Calculated properties

formula	symmetry	case	functional	remark	result	experiment
EuNaZn2	P4/mmm	pressure: 1 GPa	PBE	-	change in volume -4.173 %	-
rock-salt indium nitride	-	-	AM05	-	volume 12.5 Å³ per atom	InN (P63mc): volume 15.39 Å³/atom (diffraction)
γ-germanium nitride	-	+1.5% isotropic strain within the (001) plane	PET-MAD-S 1.6 (machine-learned potential)	without LO-TO splitting	highest zone-center phonon frequency 825 cm⁻¹	unstrained Ge3N4 (Fd-3m): highest zone-centre phonon 856 cm⁻¹ (powder, Raman spectroscopy)
Fe3Pt3Pd2Ni4	Pmm2	+1.12% shear strain between [010] and [100]	PBE	-	net magnetic moment 1.15 μB per atom	-
ordered W0.5Mo0.5O3	-	atomically thin sheet, under an in-plane biaxial strain of -2%	r2SCAN	doubtful	electron affinity 7.80 eV	-
ordered AlP0.5As0.5	Cm	-	LAK	doubtful	mean electron effective mass 0.35 electron masses	-
ordered AlSb0.25As0.75	P-43m	+0.75% isotropic strain within the (001) plane	GFN1-xTB (tight binding)	-	energy relative to the unstrained cell 0.552 meV/atom; mean in-plane stress, positive in tension 0.511 GPa	-
high quartz (silica)	-	uniaxial ε_[1-100] = +2.4%, ε_⊥ = 0	HSE06@PBE	-	calculated band gap 7.25 eV	unstrained SiO2 (amorphous, fused silica): band gap 9.0 eV (298 K)
MgO4Sn3	-	atomically thin sheet, under an in-plane biaxial strain of +1.5%	PBEsol	doubtful	shortest distance from Sn to its first shell of neighbours 2.199 Å	-
8H-silicon carbide	-	+2% isotropic strain within the (0001) plane	PBEsol	-	lattice constant a 3.143 Å; lattice constant c 20.07 Å; density 3.104 g/cm³; mean distance to the nearest neighbour 1.894 Å; shortest distance from Si to its first shell of neighbours 1.892 Å; longest distance from Si to its first shell of neighbours 1.917 Å	unstrained SiC (8H, P63mc): a = 3.079, c = 20.147 Å (300 K); unstrained SiC (alpha, wurtzite, P63mc): density 3.21 g/cm³ (300 K)
B2 AlRu	Pm-3m	under uniaxial strain of -1% in the [111] direction	PBEsol	-	lowest optical phonon at the zone centre (negative if imaginary) 320.1 cm⁻¹	-
beta-tin nitride	-	-	PBE	-	volume 17.4 Å³ per atom	-
LiCuAl2	P-3m1	-	PET-MAD-S 1.6 (machine-learned potential)	-	lowest optical phonon at the zone centre (negative if imaginary) 171.9 cm⁻¹	-
ordered AlAs0.5Sb0.5	P3m1	-	PET-MAD-S 1.6 (machine-learned potential)	-	volume 26.2 Å³ per atom	-
HfVS4	-	sheet, -0.8% uniaxial strain in its plane, at right angles to a shortest lattice vector	PBEsol	-	calculated band gap 0.00 eV	-
Th2Sn3Bi3	R-3m	-3% uniaxial strain along [0001]	PET-OMat-S (machine-learned potential)	-	energy relative to the unstrained cell 6.643 meV/atom; uniaxial stress, positive in tension -2.432 GPa	-
C5GeSi6	R3	-	HSE06@PBE	-	calculated band gap 2.27 eV	-
Ba2PbTiO6	Pmm2	-	PBE0	-	calculated smallest direct gap 2.553 eV	-
ordered Ga0.5Al0.5P	P3m1	-	GFN1-xTB (tight binding)	-	volume 21.9 Å³ per atom	-
B2NP	P3m1	-	r2SCAN	-	volume 8.8 Å³ per atom	-
CoPt3Si4	P2_1/m	-	LDA	-	volume 13.8 Å³ per atom	-
N2OZr2	P1	under uniaxial strain of -1.5% in the [001] direction	LDA	-	calculated band gap 1.81 eV	-
ordered Ge0.375Si0.625	Cm	-	Tersoff (force field)	-	volume 21.0 Å³ per atom	-
orthorhombic PtSi	Pnma	-2.25% biaxial strain in the (010) plane, other dimensions held	MACE-MPA-0 (machine-learned potential)	-	energy relative to the unstrained cell 22.86 meV/atom; mean in-plane stress, positive in tension -11.56 GPa	-